{"compound": "orthorhombic barium titanate", "system": "+2% biaxial strain in the (001) plane", "experimental value": "unstrained BaTiO3 (Amm2): volume 12.87 Å³/atom (diffraction)", "method": "DFT (LDA)", "V/N [Å³/atom]": 12.8}